Simulation summary

[SevenNet-l3i5 (machine-learned potential)] TiGaRuIr in F4̄3m, superlattice period 1 + 1: cell volume per atom = 14.4 Å^3/atom
[HSE] CaYSeS in P4/mmm, superlattice period 1 + 1: cell volume per atom = 23.0 Å^3/atom
[r²SCAN] NaLiB₂C₂ in P6̄m2, superlattice period 2 + 2: cell volume per atom = 8.5 Å^3/atom
[HSE] CuAu-ordered CuInS₂ in P4̄m2: cell volume per atom = 21.5 Å^3/atom [measured: CuInS2 (I-42d): volume 21.04 Å³/atom (diffraction)]
[rSCAN] B2 RuAl in Pm-3m: cell volume per atom = 13.3 Å^3/atom [measured: volume 13.39 Å³/atom (diffraction)]
[EAM (force field)] Cu₃Ag₃Al₂ in P2₁/m, superlattice period 2 + 2: cell volume per atom = 15.3 Å^3/atom
[MACE-MPA-0 (machine-learned potential)] Nb₂Fe₃Pt₃ in Pmmm: cell volume per atom = 14.4 Å^3/atom
[MACE-MPA-0 (machine-learned potential)] Nb₄Co₄InGa in P4/m, superlattice period 1 + 1: cell volume per atom = 15.0 Å^3/atom
[GGA-PBEsol] GaInO₂ in R3̄m: cell volume per atom = 14.2 Å^3/atom
[GGA-PBEsol] LaYIr₂AlGa₂ in Cm, superlattice period 2 + 2: cell volume per atom = 19.3 Å^3/atom
[GGA-PBEsol] Ti₃Sn in Pm3̄n: cell volume per atom = 17.3 Å^3/atom
[MACE-MPA-0 (machine-learned potential)] B₂AsP in P4̄m2, superlattice period 4 + 4: cell volume per atom = 12.7 Å^3/atom